Benchmark for BaAl2Si2 (Pnma)

Volume
- calculated, r2SCAN+D3: 23.05 Å³/atom
- calculated, r2SCAN: 23.43 Å³/atom
- calculated, r2SCAN+rVV10: 23.23 Å³/atom
- calculated, MACE-MPA-0 (machine-learned potential): 23.45 Å³/atom
- calculated, PET-OMAD-S (machine-learned potential): 22.82 Å³/atom
- calculated, PBE: 23.63 Å³/atom
- measured: 23.12 Å³/atom (10 K, diffraction)
- measured: 23.16 Å³/atom (298 K, diffraction)